First-principles data

vacancy-ordered double perovskite rubidium hexachlorostannate(IV), +1.5% strain applied along the [110] axis | r2SCAN | volume 30 Å³/atom [measured: unstrained Rb2SnCl6 (Fm-3m): volume 28.94 Å³/atom (diffraction)]